Simulation summary

* TiTaSi (space group Fddd): revTPSS V/N 16 Å3/atom
* MgScAlO<sub>4</sub> (space group R3m, No. 160): HSE V/N 11 Å3/atom
* Bi<sub>4</sub>TeSe<sub>2</sub> (space group R-3m, No. 166): r2SCAN+D4 V/N 32 Å3/atom
* pyrite-type osmium diselenide: r²SCAN V/N 18 Å3/atom; vs experimental value: volume 17.52 Å³/atom (diffraction)
* Mn<sub>5</sub>Ge (space group P-3m1, No. 164): r²SCAN V/N 15 Å3/atom
* CuGa(SO<sub>4</sub>)<sub>2</sub> (space group C2/m, No. 12): HSE V/N 14 Å3/atom
* Y<sub>2</sub>PS (space group R-3m, No. 166): r²SCAN V/N 22 Å3/atom
* MnPt<sub>11</sub>Ge<sub>24</sub> (space group P2/m, No. 10): GGA-PBEsol V/N 17 Å3/atom
* BiInTa<sub>2</sub>O<sub>8</sub> (space group P2/c, No. 13): r²SCAN V/N 13 Å3/atom
* TiGaAl<sub>2</sub> (space group I4/mmm, No. 139): r²SCAN V/N 16 Å3/atom
* Cu<sub>16</sub>Ga<sub>15</sub>OsSe<sub>24</sub>S<sub>8</sub> (space group P1, No. 1): r²SCAN V/N 21 Å3/atom
* BaScNi<sub>4</sub>P<sub>4</sub> (space group P4/mmm, No. 123): r²SCAN V/N 16 Å3/atom
* SbTe<sub>2</sub>F<sub>6</sub> (space group P-1, No. 2): r2SCAN+rVV10 V/N 19 Å3/atom; vs experimental value: volume 19.62 Å³/atom (diffraction)
* Mg12Pt60O (space group C2), no spin: r²SCAN V/N 15 Å3/atom
* NaBa<sub>3</sub>PdO<sub>6</sub> (space group R-3c, No. 167): r²SCAN V/N 16 Å3/atom
* Sn(SO<sub>3</sub>)<sub>2</sub> (tin(IV) sulfite) (space group Pa-3, No. 205), ISPIN = 1: HSE V/N 14 Å3/atom
* Hf<sub>3</sub>TiC<sub>4</sub> (space group Pm-3m, No. 221): r²SCAN V/N 12 Å3/atom
* CaTi<sub>2</sub>SnO<sub>6</sub> (space group Amm2, No. 38): r²SCAN V/N 13 Å3/atom
* Li<sub>3</sub>Ni<sub>4</sub>Si<sub>2</sub> (space group P-3m1, No. 164): r²SCAN V/N 11 Å3/atom
* La<sub>7</sub>InNb<sub>24</sub>O<sub>72</sub> (space group P1, No. 1), ISPIN = 1: r²SCAN V/N 14 Å3/atom
* Pm<sub>4</sub>HgSe<sub>3</sub> (space group I4/mmm, No. 139): GGA-PBEsol V/N 26 Å3/atom
* BaSr<sub>7</sub>Nb<sub>16</sub>O<sub>32</sub> (space group Cm, No. 8): r2SCANh V/N 13 Å3/atom
* MoTeSe (space group P-3m1, No. 164): r2SCAN+rVV10 V/N 23 Å3/atom
* La<sub>2</sub>Pd<sub>4</sub>Al<sub>3</sub> (space group C2/m, No. 12): r²SCAN V/N 22 Å3/atom